DFT results

DFT (r2SCAN) gives K2CrH5 (P4/mmm) (remark: not the ground state) a formation energy from the elements of -0.3 eV/atom. hybrid DFT (HSE06) gives CsBeP (P63/mmc) a calculated band gap of 1.1 eV. DFT (r2SCAN) predicts that ZrMn2O6 (P-31m) (on the lattice of TiMn2O6) (remark: without LO-TO splitting) has a highest optical phonon frequency at Γ of 864 cm-1. SevenNet-0 (machine-learned potential) gives IrAsTe (Pmn2_1) ((100)-plane biaxial strain: +1%) (remark: without LO-TO splitting) a highest optical phonon frequency at Γ of 209 cm-1. DFT-PBEsol gives SrMg2P2 (I4/mmm) an elastic stiffness c13 of 23.41 GPa, an elastic stiffness c33 of 81.75 GPa, an elastic stiffness c44 of 1.86 GPa and a Poisson's ratio (Hill) of 0.364. PET-OMat-S (machine-learned potential) predicts that PtCo2 (Cmcm) has a lowest optical-branch frequency at the BZ center (negative for an imaginary mode) of 89.06 cm-1. DFT (r2SCAN) gives ordered Cd0.6Hg0.4Se (I-4m2) a lowest optical-branch frequency at the BZ center (negative for an imaginary mode) of 17.18 cm-1. DFT-PBEsol predicts that Pd2NiSn (P4/mmm) has a formation energy from the elements of -0.4 eV/atom. MACE-MPA-0 (machine-learned potential) predicts that Ga5AlP4Sb2 (Pmm2) (+0.75% biaxial strain in the (001) plane) has a strain energy of 0.781 meV/atom and a ⟨σ∥⟩ (tension positive) of 0.708 GPa. DFT (r2SCAN) gives TaFe3Ni2 (Fmm2) a net magnetization of 1.4 μB per atom. PET-OMat-S (machine-learned potential) gives lithium niobate-type MgTiO3 (ε_[11-20] = +2%, uniaxial) an average volume per atom of 11 Å³ per atom. When unstrained MgTiO3 (R-3) is measured, the volume is 10.26 Å³/atom (diffraction). rev-vdW-DF2 gives Li3Cl2At (Imm2) a lowest optical-branch frequency at the BZ center (negative for an imaginary mode) of 59.67 cm-1. PBEsol+D3(BJ) predicts that AgPF4 (P4/mmm) has an average volume per atom of 12 Å³ per atom. DFT-PBEsol gives Ag2ZnSnS3Se (P1) an average volume per atom of 23 Å³ per atom. DFT (r2SCAN) gives cubic Cs2NaAlF6 ((001)-plane biaxial strain: +2%) a strain energy of 1.663 meV/atom and a ⟨σ∥⟩ (tension positive) of 0.831 GPa. DFT (r2SCAN) gives TiAlO3 (R-3) (on the lattice of TiRuO3) a net magnetization of 0.2 μB per atom. MACE-MPA-0 (machine-learned potential) predicts that SrMgCdN2 (I4mm) (remark: without LO-TO splitting) has a highest optical phonon frequency at Γ of 636 cm-1. PET-OMAD-S (machine-learned potential) gives CsLiTeBr5Cl (P1) a bulk modulus K of 11 GPa. hybrid DFT (HSE06) predicts that Cd4Hg2S3TeSe2 (Cm) has a calculated minimum direct band gap of 0.724 eV. MACE-MPA-0+D3(BJ) (machine-learned potential) predicts that NaCa2SbO (P4/mmm) has a Voigt–Reuss–Hill shear modulus of 44.31 GPa, an isotropic Young's modulus in the Voigt–Reuss–Hill (VRH) scheme of 107.0 GPa, an elastic stiffness c11 of 114.7 GPa, an elastic stiffness c12 of 42.40 GPa, an elastic stiffness c13 of 31.02 GPa and an elastic stiffness c33 of 110.5 GPa. vdW-DF gives HfTa2N (P4/nmm) a formation energy from the elements of -0.9 eV/atom. MACE-MPA-0 (machine-learned potential) predicts that NaSrInF6 (P312) (pressurized to 5 GPa) has an average volume per atom of 15 Å³ per atom. MACE-MPA-0+D3(BJ) (machine-learned potential) predicts that Be2CdHgTe4 (I-4) (remark: without LO-TO splitting) has a highest optical phonon frequency at Γ of 480 cm-1. DFT (r2SCAN) gives SrSc2O4 (P2_1/m) an average volume per atom of 14 Å³ per atom. DFT (r2SCAN) gives VRu3 (Pm-3m) a DOS within ~0.2 eV of EF of 1.093 states/eV per atom, a ⟨vF⟩ of 4.540 10⁵ m/s, a direction-averaged ωp of 7.859 eV and a direction-averaged ρλ of 4.736 10⁻¹⁶ Ω m². r²SCAN+D4 gives AlBNP (Pmm2) ((010)-plane biaxial strain: -2%) a DOS within ~0.2 eV of EF of 0.144 states/eV per atom and a ⟨σ∥⟩ (tension positive) of -4.873 GPa. DFT (r2SCAN) gives Li4AuCl3 (Pm-3m) an average volume per atom of 18 Å³ per atom. DFT-PBEsol gives SrScAgSe3 (Cmcm) (remark: doubtful) an ε(0) of 26. LDA (VWN) gives TiCr5 (C2/m) a DOS within ~0.2 eV of EF of 0.667 states/eV per atom. HSEsol predicts that CaCo2Ge2 (I4/mmm) (remark: without LO-TO splitting) has a highest optical phonon frequency at Γ of 327 cm-1. r²SCAN+D3(BJ)-ATM gives Li3Au (Fm-3m) a formation energy from the elements of -0.4 eV/atom. SG4 gives KRb2TlCl6 (R-3) (remark: without LO-TO splitting) a highest optical phonon frequency at Γ of 247 cm-1.